Ag2In (Cmcm) by PBEsol -> density of states within about 0.2 eV of the Fermi level 0.273 states/eV per atom
GeS2 (P3121) by PBEsol -> lowest optical phonon at the zone centre (negative if imaginary) 49.94 cm⁻¹
Ga2Te5 (Cmc21) by r2SCAN+D3(BJ) (remark: doubtful) -> hole mass (harmonic mean over directions) 0.497 m_e
MgCd3S2Te2 (Fmm2) by PBEsol -> theoretical band gap 0.82 eV
wurtzite ZnTe (P63mc) by LDA -> volume 26.7 Å³ per atom; vs experimental value: volume 27.59 Å³/atom (diffraction)
Ba2LaNbO6 (C2/m), +1% uniaxial strain along [010] by HSE06 -> theoretical band gap 4.57 eV
Ti2NbZn (Cmmm) by AM05 -> theoretical band gap 0.00 eV
ZrGeO4 (Cmmm) by PBEsol -> theoretical smallest direct gap 1.372 eV